Computed values

Formula	Symmetry	Case	observed	Theory	Result
Ga₆TeSe₂S₃	No. 156	uniaxial strain ε = +1% along [11̄00]	-	HSE06+D3	a-axis length 3.752 Å; length of lattice vector c 24.24 Å; ρ_calc 4.523 g cm⁻³; mean nearest-neighbour distance 2.419 Å; minimum first-shell coordination distance d_min of Te 2.577 Å; distance from tellurium to the furthest atom in its first coordination sphere 2.580 Å
LiLa2RuO6	C2/m	-1.2% biaxial strain in the (001) plane	-	hybrid DFT (HSE06)	a-axis length 9.516 Å; unit cell dimension b 5.416 Å; length of lattice vector c 5.612 Å; ρ_calc 6.741 g cm⁻³; mean nearest-neighbour distance 2.029 Å; minimum first-shell coordination distance d_min of La 2.370 Å
Zn2HfSnO6	R3	-	-	DFT (r2SCAN)	a-axis length 5.277 Å; length of lattice vector c 28.35 Å; ρ_calc 7.635 g cm⁻³; mean nearest-neighbour distance 2.003 Å
Ag₁₂CuAu	No. 65	uniaxial strain ε = +0.5% along [100]	-	DFT (r2SCAN)	a-axis length 4.090 Å; unit cell dimension b 28.50 Å; length of lattice vector c 4.070 Å; ρ_calc 10.89 g cm⁻³; mean nearest-neighbour distance 2.857 Å; minimum first-shell coordination distance d_min of Au 2.821 Å
AgInS₂	No. 38	-	AgInS2 (chalcopyrite, I-42d): density 5 g/cm³ (low-temperature form)	DFT (r2SCAN)	a-axis length 8.303 Å; unit cell dimension b 8.224 Å; length of lattice vector c 11.62 Å; ρ_calc 4.802 g cm⁻³; mean nearest-neighbour distance 2.462 Å
Ti₅TaRu₆	No. 65	under biaxial strain of -3% in the (100) plane	-	DFT (r2SCAN)	a-axis length 4.479 Å; unit cell dimension b 12.70 Å; length of lattice vector c 5.980 Å; ρ_calc 10.03 g cm⁻³; mean nearest-neighbour distance 2.581 Å; minimum first-shell coordination distance d_min of Ru 2.575 Å
HgS	No. 156	-	HgS (alpha, P3121): density 8.1 g/cm³ (298 K)	DFT (r2SCAN)	a-axis length 4.193 Å; length of lattice vector c 27.38 Å; ρ_calc 7.413 g cm⁻³; mean nearest-neighbour distance 2.566 Å
Mg₃WN₄	No. 12	under biaxial strain of +1% in the (001) plane	-	hybrid DFT (HSE06)	a-axis length 9.004 Å; unit cell dimension b 7.193 Å; length of lattice vector c 6.020 Å; ρ_calc 5.328 g cm⁻³; mean nearest-neighbour distance 1.954 Å; minimum first-shell coordination distance d_min of W 1.858 Å
Sn4S3Se	Amm2	at 1.5 GPa	-	r2SCAN+rVV10	a-axis length 8.150 Å; unit cell dimension b 4.083 Å; length of lattice vector c 11.41 Å; ρ_calc 5.685 g cm⁻³; mean nearest-neighbour distance 2.605 Å; minimum first-shell coordination distance d_min of Se 2.697 Å
Hg₄ZnSe₄Te	No. 44	under biaxial strain of +1% in the (001) plane	-	DFT (r2SCAN)	a-axis length 4.389 Å; unit cell dimension b 4.415 Å; length of lattice vector c 30.49 Å; ρ_calc 7.372 g cm⁻³; mean nearest-neighbour distance 2.649 Å; minimum first-shell coordination distance d_min of Hg 2.682 Å
SnS2O8	C2/m	at 3 GPa	-	r2SCAN+rVV10	a-axis length 9.412 Å; unit cell dimension b 5.837 Å; length of lattice vector c 4.729 Å; ρ_calc 4.065 g cm⁻³; mean nearest-neighbour distance 1.524 Å; minimum first-shell coordination distance d_min of O 1.416 Å
CuCNS	P63mc	-1.6% uniaxial strain along [1-100]	unstrained CuCNS (P63mc): a = 3.85, c = 10.938 Å; unstrained CuCNS (phase not stated): density 2.84 g/cm³	DFT (PBEsol)	a-axis length 3.726 Å; length of lattice vector c 10.88 Å; ρ_calc 3.052 g cm⁻³; mean nearest-neighbour distance 1.468 Å; minimum first-shell coordination distance d_min of N 1.175 Å; distance from nitrogen to the furthest atom in its first coordination sphere 1.175 Å
rutile NbO2	P42/mnm	-	a = 4.84, c = 2.99 Å (rutile type, powder), density 5.9 g/cm³ (rutile type)	DFT (r2SCAN)	a-axis length 4.940 Å; length of lattice vector c 2.895 Å; ρ_calc 5.872 g cm⁻³; mean nearest-neighbour distance 2.007 Å
Mn2AlB2 MAB phase	Cmmm	-2.4% biaxial strain in the (100) plane	Mn2AlB2 (Cmmm): a = 2.92, b = 11.061, c = 2.896 Å (powder XRD, on the paper's own axes)	DFT (PBEsol)	a-axis length 2.914 Å; unit cell dimension b 10.73 Å; length of lattice vector c 2.731 Å; ρ_calc 6.162 g cm⁻³; mean nearest-neighbour distance 1.980 Å; minimum first-shell coordination distance d_min of Al 2.210 Å
SnPt3Te8	P-3m1	-	-	r2SCAN+D3(BJ)	a-axis length 4.069 Å; length of lattice vector c 21.87 Å; ρ_calc 9.134 g cm⁻³; mean nearest-neighbour distance 2.770 Å; minimum first-shell coordination distance d_min of Te 2.696 Å; distance from tellurium to the furthest atom in its first coordination sphere 3.468 Å
RbLiH₂Br₂Cl₂	No. 5	uniaxial strain ε = +1.2% along [010]	-	hybrid DFT (HSE06)	a-axis length 10.51 Å; unit cell dimension b 8.391 Å; length of lattice vector c 5.890 Å; ρ_calc 2.487 g cm⁻³; mean nearest-neighbour distance 1.932 Å; minimum first-shell coordination distance d_min of Li 2.485 Å